Calculated properties

According to PBE, Zr3Nb6Ga [P4mm] has a V/N of 19.3 Å^3/atom.
At the r2SCAN level, tetragonal Eu$_3$BN$_3$ [P4/mmm] shows a highest magnetic moment on any atom of 6.62 Bohr magnetons, a magnetisation μ$_{0M}$ of 2.20 T, an abs((N_↑ − N_↓)/(N_↑ + N_↓)) at E$_F$ of 98 % and a magnetic energy difference ΔE = E$_{other}$ − E$_{FM}$ (lowest-energy other order) of 6 meV per magnetic atom.
At the r2SCAN level, LaYbAlO4 [I4mm] shows a V/N of 12.1 Å^3/atom.
According to r²SCAN+rVV10, trigonal Sc$_3$CNCl$_2$ [P3m1] has a formation energy per atom of -1.88 eV atom⁻¹.
At the r²SCAN+U level, monoclinic Ni$_2$Fe$_3$F$_{12}$ [C2/m] shows a V/N of 12.1 Å^3/atom.
According to r²SCAN+U, rhombohedral AuCrO$_2$ [R-3m] has a magnetic moment per atom of 0.00 Bohr magnetons per atom.
In the lab, NdCuSb2 (P4/nmm) shows a volume of 23.15 Å³/atom (diffraction). According to r²SCAN+rVV10, tetragonal NdCuSb$_2$ [P4/nmm] has a V/N of 23.8 Å^3/atom.
At the r2SCAN level, cubic Ni$_3$Sb$_4$O$_6$F$_6$ [I-43m] shows a formation energy per atom of -1.84 eV atom⁻¹.
According to r2SCAN, tetragonal ordered Mg$_{0.5}$Zn$_{0.5}$Pt [I4/mmm] has a shear modulus G of 68 GPa and an elastic modulus of 179 GPa.
According to r2SCAN, triclinic NaMn$_3$O$_6$ [P1] has a V/N of 10.9 Å^3/atom.
According to r²SCAN+U+rVV10, monoclinic Rb$_2$FeCrBr$_6$ [P2/m] has a crystal density of 4.31 g/cm^3.
According to r²SCAN+U, tetragonal Fe$_2$O(AsO$_4$) [I4$_1$md] has a crystal density of 4.54 g/cm^3.
According to r²SCAN+U+V (U and V by linear response), rutile-type PdF$_2$ (element: Pd) has a maximum local magnetic moment (r2SCAN+U+V) of 1.46 Bohr magnetons.
At the r2SCAN level, Na3(CO3)F [I212121] shows a magnetic moment per atom of 0.00 Bohr magnetons per atom.
At the PBE level, Cs2TiI6 [Fm-3m] shows a crystal density of 4.31 g/cm^3, a formation energy ΔE$_{cp}$ relative to the most competing phases of -16 meV per atom and a cohesion energy of 2.77 eV atom⁻¹.
According to r²SCAN+rVV10, orthorhombic Lu$_3$H$_2$O$_3$F [Imm2] has a calculated E$_{gap}$ of 4.24 eV.